| formula | symmetry | system | functional | remark | result | measured |
|---|---|---|---|---|---|---|
| CrSe<sub>2</sub> | - | 2D sheet | PET-OMat-S (machine-learned potential) | doubtful: it includes the strain energy of another functional's geometry | formation energy from the elements -0.4 eV atom⁻¹ | - |
| Pb<sub>2</sub>CSn | #115 | - | DFT-LDA | - | volume per atom 25 Å^3/atom | - |
| Al<sub>2</sub>GaInN<sub>4</sub> | #82 | m/n superlattice, m = 3, n = 3 | PET-MAD-S 1.6 (machine-learned potential) | - | volume per atom 12 Å^3/atom | - |
| Ge4SSe3 | Pm | - | rev-vdW-DF2 | - | volume per atom 23 Å^3/atom | - |
| ZrN | #194 | - | TPSS | - | volume per atom 12 Å^3/atom | ZrN (Fm-3m): volume 11.99 Å³/atom (diffraction) |
| Fe6NiPt | P4/mmm | 1 + 1 superlattice | EAM (force field) | doubtful: it relaxed to a cell whose proportions differ from the given one's by over 8% | Voigt–Reuss–Hill shear modulus 79.43 GPa; E<sub>Hill</sub> 209.5 GPa; C<sub>11</sub> 338.2 GPa; C<sub>12</sub> 84.23 GPa; C<sub>13</sub> 164.7 GPa; C<sub>33</sub> 234.6 GPa | - |
| CrTiN<sub>2</sub> | #129 | m/n superlattice, m = 2, n = 2 | MACE-MPA-0 (machine-learned potential) | not the ground state | volume per atom 9 Å^3/atom | - |
| marcasite-type FeSe<sub>2</sub> | - | - | PET-OMat-S+D3(BJ) (machine-learned potential) | - | formation energy from the elements -0.5 eV atom⁻¹ | formation enthalpy -108.7 kJ/mol (powder, 298.15 K, assessed thermochemical data) |